Calculated properties

| crystal | space group | case | method | remark | result | observed |
|---|---|---|---|---|---|---|
| BaMgNi5P2 | P4/mmm | uniaxial [110] strain of +0.5% | r2SCAN meta-GGA | - | average lateral strain -0.229 % | - |
| Na2TcF6 | P-3m1 | - | WC | - | enthalpy of formation -2.42 eV/atom | - |
| BaMn2As2 | I4/mmm | - | DFT-LDA | - | electronic DOS in a window of about ±0.2 eV centered on the Fermi energy 0.366 states/eV per atom; maximum atom-resolved spin moment 2.982 μ_B | ordered moment 3.88 μB (tetragonal ThCr2Si2-type, for Mn, 10 K, neutron powder diffraction) |
| 1T-HfSe2 | P-3m1 | +3% uniaxial strain along [0001], other dimensions held | MN12-SX | - | calculated lowest direct band-gap energy E_dir 2.296 eV; mh* (harmonic average over directions) 0.295 m₀ | unstrained HfSe2 (1T, P-3m1): smallest direct gap 2.02 eV (reflectivity) |
| RbCuC2 | P4/mmm | - | HSE06 hybrid DFT | - | calculated lowest direct band-gap energy E_dir 3.302 eV; median energy of optical transitions 7.499 eV | - |
| HfZr3S4Se4 | P3m1 | - | DFT-LDA | doubtful: it includes the strain energy of another functional's geometry | enthalpy of formation -1.52 eV/atom | - |
| Ge2Sn3ZnO6 | P4mm | at 2 GPa | r2SCAN+rVV10 | - | mh* (harmonic average over directions) 1.197 m₀ | - |
| PtZn7 | Fm-3m | under biaxial strain of +1.5% in the (110) plane, other dimensions fixed | SevenNet-0 (machine-learned potential) | - | elastic strain energy 3.678 meV/atom; avg. in-plane stress (+ = tension) 2.529 GPa | - |